Calculated properties

compound	space group	functional	volume [Å³/atom]	experiment
BaAsS3	C2/m	r2SCAN+rVV10	26.1	-
Bi2Mg2Ca	P-3m1	r2SCAN+rVV10	29.7	volume 29.57 Å³/atom (173 K, diffraction)
InBaSiH	P3m1	r2SCAN+rVV10	23.0	-
half-Heusler ZrNiSn	F-43m	r2SCAN	19.1	volume 19.04 Å³/atom (diffraction)
CsRhSn4	I4/mcm	PBE	32.9	-
MgBaPF	P4/nmm	r2SCAN	22.2	-
Al2RaGe2	P-3m1	r2SCAN	25.9	-
Ta7Cu3O19	P6_3/m	r2SCAN	11.7	-
alpha-Ga2O3	R-3c	r2SCAN+rVV10	9.6	Ga2O3 (C2/m): volume 10.44 Å³/atom (273 K, diffraction)
AgGeSb2Te5	P3m1	r2SCAN+D4	28.9	-
GaZrSi2	Cmcm	r2SCAN	18.0	-
rhombohedral UCaO4	-	r2SCAN+rVV10	12.6	-
antiperovskite InSc3N	-	r2SCAN+rVV10	17.5	volume 17.60 Å³/atom (diffraction)
Al2BaGe2	I4/mmm	r2SCAN	23.8	volume 23.56 Å³/atom (diffraction)
PdCaAs	Pnma	r2SCAN	19.7	-
Cd3MgS4	P-43m	BEEF-vdW	29.7	-
RhLaGe	P4/nmm	r2SCAN	22.0	-
AlMgLa3S7	P6_3	r2SCAN	23.2	-
Pd4SrNa	Cmmm	LDA	19.2	-
Zn2B3O6	I-43m	r2SCAN	8.9	-
Ni6InSb	P4/mmm	r2SCAN	12.6	-
Ti2Ca3O7	Cmc2_1	r2SCAN	11.9	-
Ba(BrO3)Br	Cmc21	r2SCAN	23.3	-
CoLu2	I4/mcm	r2SCAN	21.5	-
Rh3AcB	Pm-3m	r2SCAN+rVV10	15.9	-
B1 LaSb	-	r2SCAN+rVV10	34.8	volume 34.35 Å³/atom (diffraction)
Pt3P2	Ibam	r2SCAN	15.5	-
Li2BaSiTe4	I-42m	r2SCAN	31.9	-
ZnCu2SiO4	C2/c	r2SCAN	10.2	-
Gd2C2I	C2/m	r2SCAN	21.3	-
TmB2C2	P4/mbm	r2SCAN	9.8	volume 9.86 Å³/atom (diffraction)
BaAl2ThN4	P21	r2SCAN+rVV10	15.0	-